First-principles data

Crystal & Symmetry & System & Method & Remark & Result & measured \\
\hline
HgRbCl$_3$ & Pm-3m, no. 221 & on the lattice of KHgCl3 & r²SCAN & - & average DOS within approximately ±0.2 eV of the Fermi level 0.036 states/eV per atom & - \\
ordered Ta$_{0.375}$Nb$_{0.625}$ & Pmmm, no. 47 & on the lattice of Ta3Mo5 & GGA-PBEsol & - & average DOS within approximately ±0.2 eV of the Fermi level 1.282 states/eV per atom & - \\
BiGaFe$_6$ & P-6m2, no. 187 & spins alternating (0001) planes & GGA-PBEsol & - & average DOS within approximately ±0.2 eV of the Fermi level 1.053 states/eV per atom; degree of spin polarisation around E$_F$ 2.50 %; highest spin moment of any atom 1.959 μB; energy relative to the ferromagnetically initialized state 146.9 meV per Fe atom & - \\
Ru$_3$NbTi$_2$ & P4/mmm, no. 123 & - & GGA-PBEsol & - & average DOS within approximately ±0.2 eV of the Fermi level 0.560 states/eV per atom; direction-averaged Drude plasma frequency 4.068 eV; basal-plane Drude plasma energy ħω_p 4.538 eV; unscreened plasma frequency along c 2.907 eV; ρ$_{0λ}$ averaged over transport directions 14.35 10⁻¹⁶ Ω m²; basal-plane resistivity scaling figure of merit (ρ$_{0λ}$) 11.83 10⁻¹⁶ Ω m² & - \\
WVS2Se2 & P-6m2 & - & optB88-vdW & - & average DOS within approximately ±0.2 eV of the Fermi level 0.438 states/eV per atom; degree of spin polarisation around E$_F$ -43.51 %; highest spin moment of any atom 0.662 μB & - \\
TaNb2C3 & Immm & - & GGA-PBE & - & average DOS within approximately ±0.2 eV of the Fermi level 0.337 states/eV per atom & - \\
hcp Sc & - & at 4.5 GPa & GGA-PBE & - & average DOS within approximately ±0.2 eV of the Fermi level 1.854 states/eV per atom; average Fermi velocity 2.535 10⁵ m/s; direction-averaged Drude plasma frequency 4.069 eV; basal-plane Drude plasma energy ħω_p 3.303 eV; unscreened plasma frequency along c 5.277 eV; ρ$_{0λ}$ averaged over transport directions 8.441 10⁻¹⁶ Ω m² & - \\
Bi$_2$GaTl & P4/mmm, no. 123 & at 6 GPa & DFT-LDA & doubtful & average DOS within approximately ±0.2 eV of the Fermi level 0.405 states/eV per atom & - \\
Ag$_3$Ta & Pm-3m, no. 221 & -3% uniaxial strain along [111] & GGA-PBE & - & average DOS within approximately ±0.2 eV of the Fermi level 1.877 states/eV per atom; σ (uniaxial, tension positive) -3.404 GPa & - \\
BiSb3SeTe5 & Imm2 & -0.75% biaxial strain in the (001) plane & vdW-DF-cx & - & average DOS within approximately ±0.2 eV of the Fermi level 0.599 states/eV per atom & - \\
TiTe$_2$ & - & 2D form, +2.4% biaxial strain in its plane & GGA-PBEsol & - & average DOS within approximately ±0.2 eV of the Fermi level 0.446 states/eV per atom & - \\
PtNbSe$_2$Te$_2$ & P2/m, no. 10 & - & DFT-LDA & - & average DOS within approximately ±0.2 eV of the Fermi level 0.733 states/eV per atom & - \\
Zn$_3$Sb$_2$ & Pn-3m, no. 224 & - & GGA-PBE & doubtful & average DOS within approximately ±0.2 eV of the Fermi level 0.260 states/eV per atom & - \\
ordered Sn$_{0.6}$Ge$_{0.4}$ & R-3m, no. 166 & - & rev-vdW-DF2 & - & average DOS within approximately ±0.2 eV of the Fermi level 0.542 states/eV per atom & - \\
ZrTiGe2 & Pmmn & at 3 GPa & GGA-PBEsol & - & average DOS within approximately ±0.2 eV of the Fermi level 0.389 states/eV per atom & - \\
In$_2$Zn & I4/mcm, no. 140 & - & PBE+D3(BJ) & - & average DOS within approximately ±0.2 eV of the Fermi level 0.393 states/eV per atom & - \\
fluorite-type CrH$_2$ & - & - & r²SCAN & not the ground state & average DOS within approximately ±0.2 eV of the Fermi level 0.285 states/eV per atom; average Fermi velocity 4.621 10⁵ m/s; degree of spin polarisation around E$_F$ 24.57 %; highest spin moment of any atom 3.221 μB & - \\
FeMgO$_2$ & R-3m, no. 166 & +1% uniaxial strain along [1-100] & GGA-PBE & - & average DOS within approximately ±0.2 eV of the Fermi level 0.445 states/eV per atom; average Fermi velocity 1.946 10⁵ m/s; degree of spin polarisation around E$_F$ -100 %; highest spin moment of any atom 3.500 μB; strain energy 0.591 meV atom⁻¹; σ (uniaxial, tension positive) 2.124 GPa & - \\
CrReS$_4$ & P-6m2, no. 187 & - & rVV10 & - & average DOS within approximately ±0.2 eV of the Fermi level 0.639 states/eV per atom & - \\
SnAu$_2$In & F-43m, no. 216 & on the lattice of AgAu2Sn & GGA-PBE & - & average DOS within approximately ±0.2 eV of the Fermi level 0.458 states/eV per atom; average Fermi velocity 11.17 10⁵ m/s & - \\
VOBr & - & 2D form, +1.5% biaxial strain in its plane & BLYP & - & average DOS within approximately ±0.2 eV of the Fermi level 0.836 states/eV per atom; degree of spin polarisation around E$_F$ 100 %; highest spin moment of any atom 1.877 μB & - \\
NiPdCoSi$_6$ & Imm2, no. 44 & - & optB88-vdW & - & average DOS within approximately ±0.2 eV of the Fermi level 0.250 states/eV per atom & - \\
Ag2Cu2SeTe & P4mm & - & r²SCAN & - & average DOS within approximately ±0.2 eV of the Fermi level 0.067 states/eV per atom & - \\
MgInCH & P4/mmm, no. 123 & - & GGA-PBE & - & average DOS within approximately ±0.2 eV of the Fermi level 0.120 states/eV per atom & - \\
NiPtSi$_2$ & Pmc2$_1$, no. 26 & +3.6% uniaxial strain along [010] & DFT-LDA & - & average DOS within approximately ±0.2 eV of the Fermi level 0.297 states/eV per atom & - \\
BaY2MnO5 & Immm & -0.8% uniaxial strain along [100] & GGA-PBEsol & - & average DOS within approximately ±0.2 eV of the Fermi level 0.224 states/eV per atom; degree of spin polarisation around E$_F$ -47.80 %; highest spin moment of any atom 3.684 μB & - \\
NbRh & Pmma & - & r²SCAN & - & average DOS within approximately ±0.2 eV of the Fermi level 0.945 states/eV per atom; average Fermi velocity 4.200 10⁵ m/s & - \\
Ni$_2$RbAs$_2$ & I4/mmm, no. 139 & - & GGA-PBE & - & average DOS within approximately ±0.2 eV of the Fermi level 0.570 states/eV per atom & - \\
AsTe$_2$I & Pmma, no. 51 & - & GGA-PBEsol & - & average DOS within approximately ±0.2 eV of the Fermi level 0.378 states/eV per atom & - \\
NbCsS$_3$ & Pm-3m, no. 221 & - & r²SCAN & - & average DOS within approximately ±0.2 eV of the Fermi level 0.371 states/eV per atom & - \\
HfIn3N4 & Pm-3m & - & r2SCAN+SOC & - & average DOS within approximately ±0.2 eV of the Fermi level 0.256 states/eV per atom & - \\
D03 GaFe$_3$ & - & - & r²SCAN & - & average DOS within approximately ±0.2 eV of the Fermi level 0.950 states/eV per atom; average Fermi velocity 2.893 10⁵ m/s; degree of spin polarisation around E$_F$ -65.39 %; highest spin moment of any atom 2.666 μB & ordered moment = 1.7 μB (for Fe) \\